First-principles data

orthorhombic Ba₂Sb₂Te₅ (No. 58); r2SCAN meta-GGA; volume: 37.9 Å³ per atom
tetragonal CoInIrS₄ (No. 122); r2SCAN+rVV10; volume: 18.8 Å³ per atom
monoclinic CN₂S₂Cl₂ (No. 11); r2SCAN+rVV10; volume: 18.4 Å³ per atom
Al2TiTe5 (P-1); r2SCAN+rVV10; volume: 32.1 Å³ per atom
SrLaGaReO6 (R3); HSE06 hybrid DFT; volume: 12.1 Å³ per atom
orthorhombic Bi₂GeSe₅ (No. 36); r2SCAN+rVV10; volume: 30.6 Å³ per atom
orthorhombic NiPdF₄ (No. 31); r2SCAN+U; volume: 12.4 Å³ per atom
Mn2Co5Be (Amm2); r2SCAN meta-GGA; volume: 11.0 Å³ per atom
NbMoMn3P5 (P21/m); r2SCAN+rVV10; volume: 14.1 Å³ per atom
TeO2 (C2/c); r2SCAN+rVV10; volume: 15.3 Å³ per atom [expt.: TeO2 (P41212): volume = 14.66 Å³/atom (diffraction)]
orthorhombic AuNbSbTe₄ (No. 62); r2SCAN+rVV10; volume: 28.6 Å³ per atom
hexagonal VCr₄Sb₅ (No. 194); r2SCAN meta-GGA; volume: 20.9 Å³ per atom
CrSn2O6 (P21/c); r2SCAN+U+rVV10; volume: 11.1 Å³ per atom
monoclinic PtRh₂Se₅ (No. 14); r2SCAN+rVV10; volume: 19.0 Å³ per atom
Sr3YTiO6 (R-3c); r2SCANh; volume: 14.4 Å³ per atom
tetragonal Li₂Cu₅AsCl (No. 129); r2SCAN meta-GGA; volume: 14.0 Å³ per atom